| formula | symmetry | system | measured | functional | remark | result |
|---|---|---|---|---|---|---|
| Mo2SeS3 | - | sheet, -0.8% biaxial strain in its plane | - | PW91 | - | theoretical VBM–CBM gap 1.67 eV |
| half-Heusler TiCoSb | F-43m, cubic | biaxial ε∥ = -3%, (111) plane | - | DFT-HSE06 | - | theoretical min. direct gap 2.523 eV |
| Cl2 F6 V1 W1 | Fm-3m, cubic | - | - | DFT (LDA) | - | total magnetic moment per atom 0.29 μB per atom |
| ordered CsAuI1.5Cl1.5 | Fmm2, orthorhombic | - | - | PET-OMAD-S+D3(BJ) (machine-learned potential) | - | atomic volume 32.2 Å³/atom |
| Ca1 Mg2 Sb2 | P-3m1, trigonal | under uniaxial strain of +1.2% in the [1-100] direction | - | DFT-PBE | doubtful | static dielectric constant κ 17.8 |
| Nb1 O8 Ti2 W1 | Cm, monoclinic | biaxial ε∥ = -0.5%, (001) plane | - | DFT-r2SCAN | - | atomic volume 12.3 Å³/atom |
| Ga6Al2TeSe7 | P3m1 | +0.5% biaxial strain in the (10-10) plane | - | r2SCAN+D3(BJ) | - | mh* (harmonic average over directions) 0.281 m₀; E(ε) − E(0) 0.177 meV per atom; mean in-plane stress σ∥ (positive = tensile) 0.325 GPa |
| Co3 S2 Sn2 | R-3m, rhombohedral | ferromagnetic | Co3 S2 Sn2 (rhombohedral shandite-type, kagome Co layers, R-3m): ordered moment = 0.32 μB (single crystal, for Co, 2 K, bulk magnetization) | rSCAN | - | maximum local spin moment 1.055 Bohr magnetons |
| Ge2 Nb1 Ni1 Si2 | F222, orthorhombic | using the HfNiGe2Si2 cell parameters | - | DFT-PBE | - | average distance from each atom to its closest neighbor 2.682 Å; avg. NN distance at the Nb site (10 neighbors) 2.764 Å |
| La2 Lu1 O6 Y1 | P3m1, trigonal | - | - | DFT-r2SCAN | doubtful: it includes the strain energy of another functional's geometry | ΔEf -3.68 eV/atom |
| S6 Sn2 V1 | P-3m1, trigonal | pressurized to 1 GPa | - | rev-vdW-DF2 | - | spin polarisation in the vicinity of the Fermi level 81.57 %; maximum local spin moment 1.155 Bohr magnetons |
| Al3 Fe1 Lu2 | R-3m, rhombohedral | - | - | DFT (LDA) | - | total magnetic moment per atom 0.28 μB per atom |
| Mo1 O2 Zr1 | P-6, hexagonal | - | - | WC | - | theoretical VBM–CBM gap 0.00 eV |
| As1 Ta1 | I41md, tetragonal | biaxial ε∥ = +0.5%, (001) plane | - | DFT-PBEsol | - | out-of-plane strain normal to (001) -0.599 % |
| zinc-blende AlP | - | under uniaxial strain of +1.6% in the [110] direction | - | PBEsol+D3 | - | atomic volume 20.6 Å³/atom |
| CsH | Pm-3m | - | - | DFT-PBE | - | Hill-averaged Poisson ratio 0.251; isotropic aggregate VP 2.490 km s⁻¹; polycrystalline shear wave velocity 1.436 km s⁻¹; ΘD (elastic) 155.9 K |